1. Zn2AgF5 (zinc silver fluoride) (Cmcm, orthorhombic): DFT-PBEsol CBM effective mass 0.44 m_e
2. intermetallic Ca2Mg3Y (P4/mmm, tetragonal), In-on-Mg substitution (InMg) (14-fold site), substituted fraction x = 1/12: PET-OMAD-S (machine-learned potential) substitution energy E_sub -1.05 eV
3. intermetallic ScCoAl5 (P4/mmm, tetragonal), neutral antisite Al on the Sc sublattice (AlSc), simulation box of 28 atoms: r2SCAN+rVV10 electronic density of states near the Fermi level (within about 0.4 eV) 0.368 states/eV per atom
4. intermetallic TiCu2Al (Fm-3m, cubic), Ge-on-Al substitution (GeAl), substituted fraction x = 1/8: mBEEF electronic density of states near the Fermi level (within about 0.4 eV) 0.427 states/eV per atom
5. Zn2Mo3O8 (zinc molybdenum oxide) (P63mc, hexagonal): hybrid DFT (HSE06) (remark: doubtful: this method may have relaxed the cell to another structure than the given one) a-axis lattice constant 5.720 Å, c 10.48 Å; vs observed: a = 5.773, c = 9.912 Å (18 K, diffraction)
6. intermetallic Ru3Co2Ni(11-20) surface (P3m1, trigonal), 7.9 Å thick film: DFT-PBEsol electronic density of states near the Fermi level (within about 0.2 eV) 1.292 states/eV per atom, spin polarisation near the Fermi level -34.91 %, maximum spin magnetic moment on a single atom 1.932 μ_B
7. KAlS2 (potassium aluminum sulfide) (C2/c, monoclinic), neutral vacant K site (VK), simulation box of 32 atoms: DFT (r2SCAN) average outward displacement of the defect's nearest neighbors 0.108 Å, largest displacement of a host atom 0.385 Å
8. Cs2KIrH6 (cesium potassium iridium hydride) (Fm-3m, cubic), neutral antisite K on the Cs sublattice (KCs), simulation box of 40 atoms: SCAN computed largest eigenvalue gap in the neighborhood of the Fermi level 3.171 eV, computed energy gap between occupied and unoccupied states 3.171 eV
9. ScInZnN (scandium indium zinc nitride) (Cmcm, orthorhombic): DFT-PBEsol heat of formation -0.68 eV per atom
10. ordered In0.875Ga0.125P (Fmm2, orthorhombic): hybrid DFT (HSE06) computed largest eigenvalue gap in the neighborhood of the Fermi level 1.490 eV, computed energy gap between occupied and unoccupied states 1.490 eV
11. intermetallic SrAg2In5 (Immm, orthorhombic): BEEF-vdW (remark: doubtful: it includes the strain energy of another functional's geometry) heat of formation -0.14 eV per atom
12. SrLa3Ti4O12 (strontium lanthanum titanium oxide) (Pmm2, orthorhombic), neutral vacant La site (VLa) (site 1 of 3), 40-atom supercell, referenced to the pure elements: SevenNet-l3i5 (machine-learned potential) formation energy 2.47 eV
13. U2Pt2In (P4/mbm), (100) surface, 7.7 Å film: PBEsol+D3(BJ)-ATM (remark: not the ground state) electronic density of states near the Fermi level (within about 0.2 eV) 2.554 states/eV per atom, spin polarisation near the Fermi level 69.32 %, maximum spin magnetic moment on a single atom 2.216 μ_B
14. intermetallic Ru2RhCoAl4 (R-3m, rhombohedral), neutral vacant Co site (VCo), simulation box of 32 atoms: DFT (r2SCAN) average outward displacement of the defect's nearest neighbors 0.022 Å, largest displacement of a host atom 0.024 Å
15. intermetallic HfZr2Zn3(110) surface (P4/mmm, tetragonal), 7.0 Å thick film: SOGGA (remark: doubtful: it includes the strain energy of another functional's geometry) surface energy σ 2.01 J/m2
16. GeHfO3 (R3m, rhombohedral), Ta-on-Hf substitution (TaHf), substituted fraction x = 1/9: DFT-PBEsol a-axis lattice constant 5.767 Å, c 7.209 Å, average distance from the impurity site to the 6 nearest atoms 2.055 Å, lattice volume change on a per-atom basis -0.763 %
17. Na4AgI5 (sodium silver iodide) (R-3m, rhombohedral), (11-20) slab, 4.5 Å thick film: DFT-PBEsol surface energy σ 0.17 J/m2
18. intermetallic Sr2PdGa3(11-20) surface (P-6m2, hexagonal), 8.7 Å thick film: r2SCAN-L electronic density of states near the Fermi level (within about 0.2 eV) 0.735 states/eV per atom
19. Pt3Bi4Te2 (platinum bismuth telluride) (P31m, trigonal), Br-on-Te substitution (BrTe), substituted fraction x = 1/6: DFT-PBEsol electronic density of states near the Fermi level (within about 0.4 eV) 0.451 states/eV per atom
20. rhombohedral elemental antimony, substitutional Pd dopant (PdSb), substituted fraction x = 1/32: BEEF-vdW electronic density of states near the Fermi level (within about 0.4 eV) 0.316 states/eV per atom
21. YBi2ScO6 (yttrium bismuth scandium oxide) (P1, triclinic): LAK volume 15.7 Å3/atom
22. intermetallic TiIrAu(100) surface (C2/m, monoclinic), 13.1 Å thick film: r2SCAN+SOC WF 4.80 eV
23. UCuSb2 (P4/nmm), (101) surface, 3.9 Å film: PBEsol+SOC surface energy σ 1.10 J/m2
24. ZnMn2Te4 (I41/amd): hybrid DFT (HSE06) electronic density of states near the Fermi level (within about 0.4 eV) 0.314 states/eV per atom, spin polarisation near the Fermi level 91.98 %, maximum spin magnetic moment on a single atom 4.441 μ_B
25. intermetallic Sc2HfRu3 (P4/mmm, tetragonal), neutral H interstitial (H_i), simulation box of 24 atoms: DFT-PBEsol electronic density of states near the Fermi level (within about 0.4 eV) 0.600 states/eV per atom
26. intermetallic Zr2PdAl, film, in (110) orientation,, approximately 11 Å thick, with Ga on the outermost Al sites: DFT-PBEsol WF 3.91 eV
27. intermetallic Sc2NiCu6 (C2/m, monoclinic): MACE-MPA-0 (machine-learned potential) heat of formation -0.17 eV per atom
28. CaTl2Br4 (calcium thallium bromide) (C2/m, monoclinic), (100) slab, 12.2 Å thick film: sX-LDA IP 6.85 eV
29. ScMoO4F (C2/m, monoclinic): DFT-PBEsol min. optical phonon freq. at Γ (imag. as negative) 36.56 cm⁻¹
30. A15 Cr3Ge, Cu-on-Ge substitution (CuGe), substituted fraction x = 1/8: AM05 substitution energy E_sub 1.42 eV
31. Mg2IrSi2 (magnesium iridium silicide) (P4/mbm, tetragonal), (100) slab, 6.2 Å thick film: HSE12s+SOC computed band-gap energy 0.00 eV
32. Ti4N2AsSb (P-6m2, hexagonal), Ge-on-As substitution (GeAs), substituted fraction x = 1/4: DFT-PBEsol electronic density of states near the Fermi level (within about 0.4 eV) 0.554 states/eV per atom